Simulation summary

HfSi4C5 (I-4) by GFN1-xTB (tight binding) => elastic stiffness c33 261.0 GPa, elastic stiffness c44 115.8 GPa, Poisson's ratio (Voigt–Reuss–Hill average) 0.288, longitudinal wave velocity of the polycrystalline aggregate 7.841 km/s, transverse wave speed cT in a polycrystalline solid 4.276 km/s, elastic-constant Debye temperature TD 618.0 K
IrPt3Si4 (Pm) by PBE => volume per atom 15.1 Å³ per atom
ReWSe2Te2 (P-6m2) by PBE (remark: doubtful: it includes the strain energy of another functional's geometry) => enthalpy of formation -0.07 eV per atom
InGaSb2 (P3m1), ε_[11-20] = +2%, uniaxial by PBEsol => lowest ω_opt(Γ) (< 0 if imaginary) 28.33 1/cm
RuCoSi4 (R-3m), pressure: 5 GPa by PBEsol => volumetric strain -2.498 %
YIn2Al2N5 (Cm), ε_[010] = +2%, uniaxial by PBE => volume per atom 14.1 Å³ per atom
Co3NiGeSi3 (Pm) by r2SCAN => D(E) averaged from about 0.2 eV below to about 0.2 eV above EF 0.329 states/eV per atom
MgAg (P3m1) by LDA => volume per atom 17.8 Å³ per atom [experiment: MgAg (Pm-3m): volume 16.85 Å³/atom (diffraction)]